Formula  Space group  System  Method  Remark  Result  experiment
Co  Fm3̄m  spins alternating (001) planes  r2SCAN meta-GGA  doubtful: it includes the strain energy of another functional's geometry  relative energy (reference: run with ferromagnetic initial moments) 476.0 meV per Co atom  -
Mo₃TiN₄  P3̄m1  +1% biaxial strain in the (0001) plane  SevenNet-l3i5 (machine-learned potential)  -  energy relative to the unstrained structure 2.846 meV per atom; direction-averaged in-plane stress σ_ip (positive for tension) 4.488 GPa  -
Pt₄GeSi  P6̄m2  -  DFT (PBE)  -  formation enthalpy -0.32 eV per atom  -
gamma-CuTi-type AgZr  -  -1.5% biaxial strain in the (100) plane  r2SCAN meta-GGA  without LO-TO splitting  highest phonon wavenumber at q = 0 (without LO–TO splitting) 215 1/cm  -
Rb2SiF6  Fm-3m  +0.5% uniaxial strain along [111]  DFT (PBEsol)  without LO-TO splitting  highest phonon wavenumber at q = 0 (without LO–TO splitting) 713 1/cm  unstrained Rb2SiF6 (Fm-3m): highest zone-centre phonon 732 cm⁻¹ (powder, infrared absorption in Nujol mull)
MoIr  Pm-3m  -  RPBE  -  formation enthalpy 0.31 eV per atom  -
BiTaK₂O₆  Fm3̄m  -  r2SCAN meta-GGA  doubtful  average ε_∞ 5.138; orientationally averaged refractive index in the long-wavelength limit 2.267  -
MoWTe₄  Cc  -  rev-vdW-DF2  -  volumetric mass density 8.549 g cm⁻³; mean NN distance 2.732 Å; cell length a 14.71 Å; length of lattice vector b 7.083 Å; unit-cell parameter c 6.135 Å; lattice parameter β (conventional cell) 106.1 degrees  -
TaTe₂  -  sheet  r2SCAN meta-GGA  without LO-TO splitting  highest phonon wavenumber at q = 0 (without LO–TO splitting) 208 1/cm  -
VZrHf₂O₈  Pmm2  -  WC  -  average volume per atom 10.5 Å^3/atom  -
CdRbSb  P4/nmm  +2.4% biaxial strain in the (001) plane  DFT (PBEsol)  -  average volume per atom 33.9 Å^3/atom  -
MnLiO₂  Fddd  -1.5% biaxial strain in the (001) plane  SevenNet-0 (machine-learned potential)  -  average volume per atom 9.6 Å^3/atom  unstrained MnLiO2 (Pmmn): volume 9.26 Å³/atom (diffraction)
Al₈C₃Sn₃  C2/m  -  DFT (PBE)  doubtful  D(E) averaged from about 0.4 eV below to about 0.4 eV above E_F 0.250 states/eV per atom  -
ZnCaSSe  P3m1  -  HSE06@PBE  -  theoretical E_g 2.92 eV  -
Zn₂HgCd₃Te₆  P3m1  at 1.5 GPa  BLYP  -  electron band mass 0.05 m_0  -
SnZn₂SiO₆  R3  +2.25% shear strain between [0001] and [1-100]  PBE0@PBE  -  theoretical E_g 4.35 eV  -
MnZn  Pm-3m  -  DFT (PBEsol)  -  cell length a 2.940 Å; volumetric mass density 7.864 g cm⁻³; mean NN distance 2.546 Å  a = 3.07 Å (diffraction)
Fe₃Cr  R3̄m  -  PET-OMat-S (machine-learned potential)  not the ground state  elastic tensor component C44 70.23 GPa; Voigt-Reuss-Hill Poisson ratio ν_VRH 0.227; longitudinal wave velocity of the polycrystalline aggregate 4.707 km/s; v_t (polycrystal) 2.798 km/s; θ_D from the mean sound velocity 417.6 K  -
ZrHfN₂  P6̄m2  -  r2SCAN meta-GGA  -  D(E) averaged from about 0.2 eV below to about 0.2 eV above E_F 0.254 states/eV per atom; average Fermi velocity 4.715 10⁵ m/s  -
Ge₂SeTe  -  sheet, +3% biaxial strain in its plane  HSE06@PBE  -  VBM depth below vacuum 4.77 eV  -
TiHfS₄  I4̄m2  at 5 GPa  DFT (PBEsol)  -  cell length a 4.851 Å; unit-cell parameter c 9.721 Å; volumetric mass density 5.149 g cm⁻³; mean NN distance 2.398 Å; mean distance between the sulfur site and the 3 closest atoms 2.424 Å  -
VNbHf₂N₄  C2/m  -1.6% uniaxial strain along [010]  DFT (PBEsol)  -  maximum distance from N to its first-shell neighbors 2.247 Å; average Poisson strain 0.461 %  -
NbTi3Si4  Pm  -  DFT-LDA  -  D(E) averaged from about 0.2 eV below to about 0.2 eV above E_F 0.458 states/eV per atom  -
Co₃Rh  R3̄m  -  PW91  -  net magnetization 1.42 μ_B/atom  -